crystal, space group, case, method, remark, cell volume per atom [Å3/atom], experimental value
In5N2As2Sb, R3m, -, PET-OMAD-S (machine-learned potential), -, 23.7, -
K2MgCoH6, P-3m1, at 2.5 GPa, r²SCAN, -, 12.6, -
Lu5BiSe4, Immm, -, HSE06, -, 23.8, -
Ta7W, Cmmm, +1% uniaxial strain along [100], PET-MAD-S 1.6 (machine-learned potential), -, 17.8, -
ZrWS4, P2/m, -, r2SCAN+D3(BJ), -, 19.8, -
TiMo2S2Se4, P3m1, -2% uniaxial strain along [1-100], r2SCAN+D3(BJ), -, 20.3, -
CSe2 (carbon diselenide), P4_2/mnm, at 0.5 GPa, PET-OMAD-S+D3(BJ) (machine-learned potential), -, 24.3, -
HfW3O8, C222, -, PBEsol, -, 11.2, -
Ca2ZrO4, I4/mmm, -, SevenNet-l3i5 (machine-learned potential), -, 14.9, -
Ta2Nb2VC5, R3m, -0.75% biaxial strain in the (0001) plane, r²SCAN, -, 10.7, -
Ca2Au2Cu3, C2/m, +2.4% uniaxial strain along [001], SevenNet-0 (machine-learned potential), -, 19.5, -
W4Mo3, R-3m, -, SCAN+rVV10, -, 15.6, -
Ti6CuP2, P-62m, -, r²SCAN, -, 15.0, -
Au4AgIn, Cmmm, -, HSE06, -, 18.2, -
ScPd6In2, P-62m, -, PBEsol, -, 16.2, -
TiWCSi, R3m, +1.2% biaxial strain in the (0001) plane, PBEsol, -, 13.0, -
LaCoGe3, I4mm, -, LDA, -, 17.7, volume = 18.67 Å³/atom (diffraction)
In2Ga2ZnCuO8, Pm, -2% uniaxial strain along [010], PBEsol, -, 11.6, -
WMoSSe2Te, P3m1, -, PET-MAD-S 1.6+D3(BJ) (machine-learned potential), -, 21.0, -
Mg2Mn2S3Se, C2/m, -, PBEsol, -, 17.4, -
InGa7Te2Se6, P3m1, +1.6% biaxial strain in the (0001) plane, PET-OMat-S+D3(BJ) (machine-learned potential), -, 27.0, -
C3H3N7S3, P-1, -, PET-OMat-S+D3(BJ) (machine-learned potential), -, 13.6, -
Co2CuAl3, P4/mmm, +0.75% biaxial strain in the (100) plane, PBEsol, -, 11.9, -
Zn3CdSn2O6, P4mm, -, rev-vdW-DF2, -, 15.5, -
In2AlAsSb2, F222, -, r²SCAN, -, 24.6, -
CoPdNi, Imm2, +1.6% biaxial strain in the (001) plane, r²SCAN, -, 12.5, -
Pb4SSeTe2, Imm2, -, PET-OMAD-S (machine-learned potential), -, 30.5, -
LaScPtCoZn4, Amm2, -, r²SCAN, -, 17.9, -
Cr2Fe5Pd3, P2/m, -, r²SCAN, doubtful, 13.5, -
MgCuSTe, P4/mmm, -, HSE12s, -, 20.0, -
CTe2, Cmce, -, HSE06+D3, -, 37.4, -
PtCu2Al3, P4/mmm, -, SevenNet-0 (machine-learned potential), -, 13.9, -